BaCaHf2O6 in No. 38; TPSS; calculated band gap 3.8 eV
La2Ag3Cu3Al4 in No. 38; r2SCAN; calculated band gap 0.0 eV
Zn6GaAl3O12 in No. 8, uniaxial ε_[001] = +2%, ε_⊥ = 0; PBE0; calculated band gap 3.9 eV
Li4AgF5 in No. 12, -0.75% biaxial strain parallel to (001); PBEsol; calculated band gap 2.7 eV
1T-HfSe2; PBE+D3(BJ); calculated band gap 0.3 eV; vs experiment: band gap = 1.13 eV (CdI2 type, indirect, optical absorption)
Ga4AlAs5 in No. 82; PBE0@PBE; calculated band gap 2.1 eV; vs experiment: Al0.2Ga0.8As (alloy, F-43m): band gap = 1.76 eV (film, low temperature, -400 mV bias, photocurrent onset)
Al3ScN4 in No. 215, under uniaxial strain of -1.6% in the [110] direction; PBEsol; calculated band gap 3.1 eV
Ba3TiO5 in No. 140, -1% biaxial strain parallel to (110); vdW-DF2; calculated band gap 2.8 eV
Cs2AuMnCl6 in P-3m1, at 8 GPa; HSEsol; calculated band gap 0.0 eV
alpha-NaFeO2-type NaInO2 in No. 166; MS2; calculated band gap 2.1 eV; vs experiment: band gap = 3.85 eV (powder, diffuse reflectance)
hexagonal FeGe in P6/mmm, +2.4% shear strain between [0001] and [1-100]; PBE; calculated band gap 0.0 eV; vs experiment: unstrained FeGe (hexagonal kagome (CoSn type), P6/mmm): band gap = 0 eV (metallic, no gap)
Ta2Mo in No. 69; PBEsol; calculated band gap 0.0 eV
SrPbZr2O6 in No. 25; r2SCAN; calculated band gap 3.8 eV
Nb4AsP3 in No. 8, +3% biaxial strain parallel to (001); LDA; calculated band gap 0.0 eV
BaNi2GeSn in I4mm, +3% uniaxial strain along [110]; PBE; calculated band gap 0.0 eV
A15 V3Sn in No. 223, +1% biaxial strain parallel to (001); PBE; calculated band gap 0.0 eV; vs experiment: unstrained V3Sn (A15, Pm-3n): band gap = 0 eV (a metal, no gap)